Ga$_{6}$NP$_{2}$As$_{3}$ [P3m1, #156]; PET-OMat-S (machine-learned potential); bulk modulus 70 GPa
ordered LuCl$_{1.5}$I$_{1.5}$ [P-6, #174]; DFT (LDA); direction-averaged optical dielectric constant 4.574; mean long-wavelength refractive index 2.139
hcp Co [P6$_{3}$/mmc, #194], uniaxial strain ∥ [1-100]: -1%; DFT (r2SCAN); cell volume per atom 10.6 Å³/atom [observed: unstrained Co (P63/mmc): volume 11.07 Å³/atom (diffraction)]
CdZn$_{3}$Hg$_{2}$S$_{5}$Se [Cm, #8], under biaxial strain of +1.2% in the (001) plane; DFT (r2SCAN); lowest zone-center optical phonon frequency (negative if imaginary) 14.28 cm^-1
ordered In$_{0.25}$Ga$_{0.75}$N [R3m, #160]; DFT-PBEsol (remark: without LO-TO splitting); highest Γ-point phonon frequency 710 cm^-1
ordered GaP$_{0.5}$As$_{0.25}$Sb$_{0.25}$ [P3m1, #156]; CAM-B3LYP; calculated smallest direct gap 2.738 eV
Li$_{2}$AlO$_{2}$F [P-3m1, #164]; PET-OMAD-S (machine-learned potential); isotropic shear modulus μ (Hill approximation) 89.66 GPa; VRH Young's modulus 215.5 GPa; second-order elastic constant C$_{11}$ 327.4 GPa; second-order elastic constant C$_{12}$ 64.90 GPa; second-order elastic constant C$_{13}$ 24.63 GPa; second-order elastic constant C$_{33}$ 226.5 GPa
CdAlSiN$_{3}$ [P2$_{1}$, #4], under biaxial strain of +3% in the (100) plane; DFT-PBEsol (remark: without LO-TO splitting); highest Γ-point phonon frequency 852 cm^-1